Computed values

compound & symmetry & case & experiment & method & remark & result \\
\hline
lithium nitride hydride & - & slab cut parallel to the (001) plane, approximately 10 Å thick & - & PBE0@PBE & - & calculated band gap 2.56 eV \\
monoclinic antimony phosphate & #11 & nanosheet, 1 monolayer & - & PBE+D3(BJ) & - & electron affinity 2.31 eV \\
tetragonal InLiO(110) & #123 & 4.3 Å slab & - & PBEsol & - & work function 3.83 eV \\
rutile-type iridium oxide(001) & - & 7.9 Å slab & - & PBE & doubtful: it includes the strain energy of another functional's geometry & surface energy 2.49 J/m² \\
orthorhombic perovskite calcium titanate(001) & - & 8.0 Å slab & - & PET-MAD-S 1.6 (machine-learned potential) & - & surface energy 1.26 J/m² \\
rhombohedral BiSbTe3 & #160 & substitutional Ge on the Bi site (GeBi), 1-in-7 replacement & - & rVV10 & - & lattice constant a 4.411 Å; lattice constant c 31.07 Å; mean distance from the doped site to its 6 nearest neighbours 3.122 Å; change in volume per atom -1.530 % \\
MgZnO2 & R-3m & neutral O vacancy, 28-atom cell, from the pure elements & - & MACE-MPA-0+D3(BJ) (machine-learned potential) & - & formation energy 6.01 eV \\
monoclinic ordered TiMo0.5W0.5H & #8 & neutral B interstitial defect (B_i), vs. pure elements, 24 atoms/cell & - & PBEsol & - & formation energy 0.55 eV \\
orthorhombic MoSi6W2 & #21 & substitutional Ta on the Mo site (TaMo), 1-in-4 replacement & - & revTPSS & doubtful: it includes the strain energy of another functional's geometry & substitution energy 0.07 eV \\
In3PAsSb & P3m1 & (11-20) surface, 6.6 Å film & - & HSEsol & - & calculated band gap 1.03 eV \\
orthorhombic ordered Cd0.8Zn0.2S0.4Se0.6 & #44 & - & - & PBEsol & - & lattice constant a 4.150 Å; lattice constant b 20.79 Å; lattice constant c 5.876 Å; density 5.346 g/cm³; mean distance to the nearest neighbour 2.478 Å; shortest distance between two atoms 2.330 Å \\
sphalerite-type zinc telluride(110) & - & 8.5 Å slab & bulk ZnTe (F-43m): band gap = 2.26 eV & PBE & - & calculated band gap 2.39 eV \\
hexagonal zinc sulfide & - & - & ZnS (zincblende, F-43m): formation enthalpy = -206 kJ/mol (298.15 K) & PBE+D3 & doubtful: it includes the strain energy of another functional's geometry & formation energy -0.92 eV per atom \\
cubic ordered Si0.125Ge0.875 & #215 & substitutional Al on the Ge site (AlGe) (next to 4 Ge), 1-in-56 replacement & - & PBE & - & substitution energy 0.15 eV \\
chromium sulfide bromide & - & nanosheet & - & rev-vdW-DF2 & - & electron affinity 5.44 eV \\
graphite (C) & P63/mmc & neutral C interstitial, 36-atom cell, from the pure elements & - & PET-OMat-S (machine-learned potential) & doubtful: it includes the strain energy of another functional's geometry & formation energy 6.43 eV \\
orthorhombic ordered Ta0.5Nb0.5N & #25 & substitutional Se on the N site (SeN) (site 2 of 4), 1-in-12 replacement & - & PBEsol & - & density of states within about 0.4 eV of the Fermi level 0.118 states/eV per atom \\
Si2GeN4 & P21/m & neutral Ge-on-Si antisite (site 1 of 2), 28-atom cell, from the pure elements & - & PET-OMat-S (machine-learned potential) & - & formation energy 2.57 eV \\
monoclinic ordered In0.75Ga0.25Sb(010) & #8 & 11.5 Å slab & - & PBE & - & mean distance to the nearest neighbour 2.776 Å; distance between the film's outermost nuclei 9.985 Å; shortest distance between two atoms 2.674 Å \\
trigonal CMoNNb & #156 & substitutional Sb on the Mo site (SbMo), 11.1% Sb-doped & - & PBE & - & density of states within about 0.4 eV of the Fermi level 0.407 states/eV per atom \\
zircon-type hafnium silicate & - & - & formation enthalpy = -2050 kJ/mol (powder, 298 K, drop solution calorimetry) & PBE & doubtful: it includes the strain energy of another functional's geometry & formation energy -3.09 eV per atom \\
YSc2N3 & Immm & (001) surface, 19.5 Å film & - & PBEsol & - & calculated band gap 0.00 eV \\
monoclinic Ge2O6Sn & #5 & - & - & r2SCAN & - & volume 14.7 Å³ per atom \\
tetragonal Al2NiPt & #139 & - & - & PBEsol & - & volume 13.2 Å³ per atom \\